Crystal	Symmetry	Theory	Cell volume per atom [Å³/atom]	expt.
cubic BaTiO3	Pm-3m	GGA-PBEsol	12.5	volume = 13.61 Å³/atom (diffraction)
HfPtSn	F-43m	r2SCAN meta-GGA	21.2	volume = 20.94 Å³/atom (diffraction)
Cs$_{2}$CuCl$_{4}$	Pnma, No. 62	optB86b-vdW	31.7	volume = 32.85 Å³/atom (diffraction)
Ba$_{4}$Ga$_{4}$SnSe$_{12}$	P-42$_{1}$c, No. 114	BLYP	32.5	volume = 28.69 Å³/atom (153 K, diffraction)
Os$_{2}$Si$_{3}$	Pbcn, No. 60	r2SCAN meta-GGA	14.0	volume = 13.74 Å³/atom (diffraction)
Hg2SO4	P2/c	MACE-MPA-0 (a learned potential that was trained on PBE), at its own relaxed structure and not DFT's	18.2	volume = 16.59 Å³/atom (295 K, diffraction)
cubic Ba$_{2}$YTaO$_{6}$	-	revPBE	15.7	-
cubic La$_{2}$O$_{3}$	-	GGA-PBEsol	17.9	volume = 18.62 Å³/atom (diffraction)